Ba2AuN (R-3m) by GGA-PBEsol => elastic stiffness coefficient c33 81.89 GPa, elastic stiffness coefficient c44 25.72 GPa, Poisson's ratio from the Hill-averaged bulk and shear moduli 0.312, aggregate compressional wave velocity VP 2.984 km s⁻¹, aggregate shear-wave velocity VS 1.560 km s⁻¹, Debye temperature (elastic) 173.5 K
AgNbWAl9 (Fmm2) by r²SCAN => DOS near EF (about ±0.4 eV) 0.311 states/eV per atom
MgZrTeO6 (P312), +3% biaxial strain in the (11-20) plane, other dimensions held by r²SCAN => calculated band gap 2.9 eV
La2CuSi (Fm-3m) by GGA-PBEsol (remark: without LO-TO splitting) => maximum zone-center phonon frequency (no LO-TO splitting) 214 cm^-1
VTaP2 (Pmc21) by GGA-PBEsol (remark: without LO-TO splitting) => maximum zone-center phonon frequency (no LO-TO splitting) 417 cm^-1
InAl2P2As (P3m1) by PET-MAD-S 1.6 (machine-learned potential) => Hill shear modulus 37.05 GPa, Hill-averaged Young's modulus 94.55 GPa, elastic stiffness coefficient c11 124.3 GPa, elastic stiffness coefficient c12 45.03 GPa, elastic stiffness coefficient c13 38.03 GPa, elastic stiffness coefficient c33 142.8 GPa
kesterite-type copper zinc tin selenide, +1% biaxial strain in the (100) plane by GGA-PBEsol => strain energy Es 0.958 meV/atom, mean biaxial stress (tension positive) 0.680 GPa
Cd2SSe (I41/amd) by GGA-PBEsol => lowest optical phonon frequency at Γ (imaginary shown as negative) 46.33 cm^-1
CdHgZn2Se4 (Cm), -2% uniaxial strain along [100] by GGA-PBEsol => volume per atom 25 Å³/atom
Be2Mg2SeTe3 (P-4m2) by LDA (remark: doubtful) => direction-averaged hole mass mh (harmonic mean) 0.385 m_e
Sn2Pb2SeTe3 (R3m) by rVV10 (remark: doubtful) => direction-averaged hole mass mh (harmonic mean) 0.092 m_e
BeCd2S2Se (I-4m2) by r²SCAN => mass per unit volume 4.681 g/cm³, mean nearest-neighbor separation 2.385 angstrom, lattice parameter a 3.899 angstrom, cell parameter along the c axis 17.59 angstrom, average Be-site bond length (4 nearest neighbors) 2.213 angstrom
lead hafnium oxide (PbHfO3) (R3m) by r²SCAN => ε(0) 44; vs experiment: PbHfO3 (Pbam): static permittivity 90 (powder)
zincblende magnesium telluride, +2% uniaxial strain along [001] by PET-MAD-S 1.6 (machine-learned potential) => strain energy Es 1.004 meV/atom, uniaxial tensile stress (negative in compression) 0.442 GPa
ScAg2InO4 (P-3m1) by r²SCAN => volume per atom 14 Å³/atom
HfZrTa2Ge2 (I4mm), +0.5% uniaxial strain along [110] by HSE => volume per atom 18 Å³/atom
NaBeAs (P-6m2) by SCAN => volume per atom 19 Å³/atom; vs experiment: NaBeAs (P63/mmc): volume 18.85 Å³/atom (diffraction)
Ba2GaNbO6 (Fm-3m), +3% biaxial strain in the (111) plane by optB88-vdW => strain energy Es 24.17 meV/atom, mean biaxial stress (tension positive) 9.031 GPa
B2 MnPd (Pm-3m), +2% biaxial strain in the (110) plane by r²SCAN (remark: not the ground state; without LO-TO splitting) => maximum zone-center phonon frequency (no LO-TO splitting) 211 cm^-1
MgZn2C3N6 (C2/m) by r²SCAN => effective mass of electrons 0.78 m_e
Ba3MgZn2Cu6 (C2/m) by PET-OMAD-S (machine-learned potential) => aggregate shear-wave velocity VS 1.633 km s⁻¹, Debye temperature (elastic) 193.5 K
GaAl3P2As2 (R3m) by r²SCANh => volume per atom 22 Å³/atom
Ca4N2BrI (R-3m) by optB88-vdW => direction-averaged hole mass mh (harmonic mean) 0.694 m_e
caesium hexachloroniobate(V) (CsNbCl6) (R-3), at 2 GPa by PET-MAD-S 1.6 (machine-learned potential) => lowest optical phonon frequency at Γ (imaginary shown as negative) 60.80 cm^-1